FeSiB (space group Pnnm); r2SCAN; volume per atom 10.8 Å³ per atom
orthorhombic Th4NiGe8 (space group Pmm2); r2SCAN; volume per atom 22.1 Å³ per atom
monoclinic Ni4GeB (space group P2_1/m); r2SCAN; volume per atom 10.3 Å³ per atom
Bi2Po3 (space group R-3m); vdW-DF-cx; volume per atom 36.0 Å³ per atom
trigonal Sc3OsCu2 (space group P-3m1); r2SCAN; volume per atom 16.7 Å³ per atom
Mo2Cr21C6 (space group Fm-3m); r2SCAN; volume per atom 10.6 Å³ per atom
KScO2 (space group R-3m); r2SCAN; volume per atom 13.7 Å³ per atom
tetragonal Cd3BeTe4 (space group I-42m); r2SCAN+rVV10; volume per atom 31.1 Å³ per atom
cubic ZrCu5 (space group F-43m); r2SCAN; volume per atom 13.2 Å³ per atom
monoclinic NaYZrS4 (space group P2/m); r2SCAN; volume per atom 24.2 Å³ per atom
cubic Zn4TeSe3 (space group P-43m); HSEsol; volume per atom 23.7 Å³ per atom
orthorhombic La2ZnGa3 (space group Fmmm); r2SCAN; volume per atom 23.9 Å³ per atom
tetragonal NdSb (space group P4/mmm); r2SCAN+rVV10; volume per atom 28.6 Å³ per atom; vs expt.: NdSb (Fm-3m): volume 31.70 Å³/atom (diffraction)
Zr5Rh (space group Cmcm); r2SCAN; volume per atom 21.8 Å³ per atom
γ-LiFeO2; r2SCAN; volume per atom 8.9 Å³ per atom
tetragonal Al2GeTe (space group I-42d); r2SCAN+rVV10; volume per atom 26.5 Å³ per atom